| Formula | Symmetry | System | Method | Result | observed |
|---|---|---|---|---|---|
| hexagonal Ru₃LaB₂ | P6/mmm, hexagonal | - | DFT-LDA | atomic volume 13.0 Å3/atom | volume = 13.63 Å³/atom (diffraction) |
| BaAgZn | P63/mmc | (11-24) surface | r²SCAN | surface energy per unit area 0.57 J/m² | - |
| (113) tetragonal Cu₆ZrSi₂ surface | P4/mmm, tetragonal | - | RPBE | work function 4.33 eV | - |
| monoclinic BiYCaSe₄ | P2/m, monoclinic | start: r²SCAN | G₀W₀@r2SCAN | minimum direct gap from r²SCAN-based G₀W₀ 2.48 eV; energy of the minimum direct gap above Eg in r²SCAN-based G₀W₀ 0.31 eV | - |
| tetragonal In₄BiTe₃ | I4/mmm, tetragonal | temperature: 1200 | PET-MAD, by classical dynamics at 300 K | linear thermal expansivity at 300 K by molecular dynamics using a universal machine-learned force field 22.1 ppm/K | - |
| orthorhombic YScO₃ (yttrium scandate) | Ibca, orthorhombic | - | HSE | calculated Eg (direct) 5.64 eV | - |
| rhombohedral As₂Te₂S | R3̄m, rhombohedral | - | an optimally tuned hybrid with spin-orbit coupling | calculated E_gap 0.67 eV | - |
| Y2CoGa8 | P4/mmm | (100) surface, no spin | r²SCAN | surface energy per unit area 1.06 J/m² | - |
| CaHfN2 | R-3m | (10-14) surface | band alignment in G0W0 (on r2SCAN's bands) | ionisation potential of the most stable crystal face from one-shot GW 4.21 eV | - |
| 24R-SiC | R3m | - | r2SCAN+rVV10 | atomic volume 10.3 Å3/atom | volume = 10.37 Å³/atom (24-layer polytype, diffraction) |
| triclinic WZr₇Sr₈O₂₄ | P1̄, triclinic | - | r2SCAN0 | largest local moment 0.89 μ_B; spontaneous magnetization 0.00 T; energy by which FM order is favored over the best competing order -4 meV per magnetic atom | - |
| monoclinic TiSi₂₉N₄₀ | Pm, monoclinic | - | r²SCAN | E_f -1.28 eV per atom | - |